Calculated properties

| formula | space group | case | method | remark | result | measured |
|---|---|---|---|---|---|---|
| A15 Nb3Pb | Pm-3n | - | revPBE | doubtful | density of states within about 0.4 eV of the Fermi energy 1.069 states/eV per atom | - |
| K5P3Sr2 | I4/mmm, No. 139 | - | MACE-MPA-0+D3(BJ) (machine-learned potential) | - | enthalpy of formation -0.54 eV atom⁻¹ | - |
| CGe2Sn2 | Cm, No. 8 | (010) slab, thickness t = 5.9 Å | r2SCAN meta-GGA | - | calculated direct band gap 0.476 eV | - |
| sodium lanthanum oxide | R-3m, No. 166 | (11-20) slab, thickness t = 5.4 Å | r2SCAN meta-GGA | - | IP 3.47 eV | - |
| cadmium tin arsenide | R-3m, No. 166 | (11-20) slab, thickness t = 4.0 Å | DFT-LDA | - | electron affinity (EA) 4.23 eV | CdSnAs2 (I-42d): electron affinity 4.9 eV |
| GeC3Si12 | R3 | - | GFN1-xTB (tight binding) | - | incompressibility 112 GPa | - |
| TaAs2 | C2/m | - | HSE06 hybrid DFT | - | calculated energy of the lowest unoccupied state relative to the highest occupied state 0.053 eV | - |
| γ-brass Ir2Zn11 | - | Ru-on-Ir substitution, 1 out of 4 | DFT (PBEsol) | - | lattice parameter along the a axis 8.990 Å; doped-site bond distance d_avg, averaged over the 12 nearest neighbours 2.633 Å; volume change per atom 0.045 % | - |
| AsN3Nb4 | C2, No. 5 | - | PET-MAD-S 1.6 (machine-learned potential) | - | incompressibility 245 GPa | - |
| LaRu2Si2 | I4/mmm, No. 139 | - | DFT (PBE) | - | density of states within about 0.4 eV of the Fermi energy 0.496 states/eV per atom | - |
| O2PbSn | P4mm, No. 99 | atomically thin sheet, 4 monolayers | r²SCAN+rVV10 | doubtful | work function φ 1.74 eV | - |
| GeS4Sb2 | - | neutral Ge vacancy in a sheet, 28-atom supercell, referenced to the pure elements | rev-vdW-DF2 | - | formation energy E_f 0.96 eV | - |
| PdSeS | Pca21 | - | DFT (PBEsol) | without LO-TO splitting | highest phonon wavenumber at q = 0 (without LO–TO splitting) 372 cm^-1 | - |
| rutile manganese(II) fluoride | P42/mnm, No. 136 | Fe-on-Mn substitution, 1 out of 8 | PBE+U | - | total spin moment per cell 1 μ_B; largest single-site spin moment (m_max) 4.672 μ_B | - |
| AgMgTiTl | F-43m, No. 216 | - | DFT (PBE) | - | DOS(EF) 0.703 states/eV per atom | - |
| CuO2Zn | - | film, in (110) orientation,, ~8 Å slab cut parallel to {110} of the tetragonal parent structure, with Ge occupying the outermost Cu sites | HSE03 | - | largest single-site spin moment (m_max) 0.705 μ_B | - |
| Co | Fm-3m | (111) surface, 10.2 Å film | PW91 | - | density of states within about 0.2 eV of the Fermi energy 1.185 states/eV per atom; spin polarization near the Fermi level -74.77 %; largest single-site spin moment (m_max) 1.701 μ_B | - |
| GaInTe2 | R-3m, No. 166 | (11-20) slab, thickness t = 8.3 Å | DFT-LDA | - | work function φ 4.81 eV | - |
| fcc aluminum | - | (110) slab, thickness t = 12.8 Å | DFT (PBEsol) | - | work function φ 4.21 eV | work function 4.3 eV (fcc, (110) face, ultraviolet photoemission) |
| rock-salt YSb | Fm-3m | (001) surface, 15.3 Å film | r²SCAN+rVV10 | - | work function φ 4.17 eV | - |
| hexagonal sodium antimonide | - | (0001) slab, thickness t = 19.1 Å | DFT (PBE) | - | calculated direct band gap 0.486 eV | Na3Sb (hexagonal, Na3As type, P63/mmc): band gap 1.1 eV (n-type) |
| MgSe6Zn5 | Pmm2, No. 25 | neutral Zn vacancy (site 1 of 3), 24 atoms per supercell | r2SCAN meta-GGA | - | mean radial shift ⟨Δr⟩ of the defect's first neighbours (negative if inward) -0.038 Å; maximum atomic displacement in the host lattice 0.133 Å | - |
| BiGe2Sb3Se3Te5 | Cm, No. 8 | - | DFT (PBEsol) | - | mean interatomic distance between tellurium and its 2 nearest neighbouring atoms 2.902 Å; mean interatomic distance between selenium and its 2 nearest neighbouring atoms 2.732 Å | - |
| GeSi11 | Cm, No. 8 | neutral Si vacancy (site 1 of 11), 36 atoms per supercell | r2SCAN meta-GGA | doubtful | total spin moment per cell 0.499 μ_B; largest single-site spin moment (m_max) 0.156 μ_B | - |
| PZT 50/50 | I4mm, No. 107 | In-on-Pb substitution, 1 out of 6 | DFT (PBE) | doubtful | total spin moment per cell 0.250 μ_B; largest single-site spin moment (m_max) 0.041 μ_B | - |
| N2NbTa | Pmm2, No. 25 | C-on-N substitution (next to 4 Nb and 2 Ta), doped with 25% carbon | DFT-LDA | - | lattice parameter along the a axis 2.840 Å; cell parameter along the b axis 2.939 Å; cell parameter along the c axis 5.096 Å; doped-site bond distance d_avg, averaged over the 6 nearest neighbours 2.210 Å; volume change per atom 1.238 % | - |
| ZrTi3Mo4Si8 | C2 | neutral Zr-on-Ti antisite (site 1 of 2), 32-atom cell, from the pure elements | DFT (PBEsol) | - | formation energy E_f 0.16 eV | - |
| GeSeSn4Te4 | R3m, No. 160 | - | PET-OMAD-S (machine-learned potential) | - | enthalpy of formation -0.27 eV atom⁻¹ | - |
| MoO16V4W | C2, No. 5 | - | LAK | - | enthalpy of formation -2.41 eV atom⁻¹ | - |
| AlN6Sc3Y2 | C2/m, No. 12 | - | DFT (PBE) | - | lattice parameter along the a axis 5.673 Å; cell parameter along the b axis 9.706 Å; cell parameter along the c axis 5.647 Å; ρ 4.830 g/cm³; nearest-neighbor distance averaged over all atoms 2.220 Å; conventional unit cell angle β 110.4 deg | - |
| TaNbMo2Ir4Si4 | Pm | - | DFT (PBEsol) | - | magnetic moment 0.07 μ_B/atom | - |
| wurtzite beryllium telluride | P63mc, No. 186 | (11-20) slab, thickness t = 16.0 Å | DFT (PBE) | - | electron affinity (EA) 3.04 eV | - |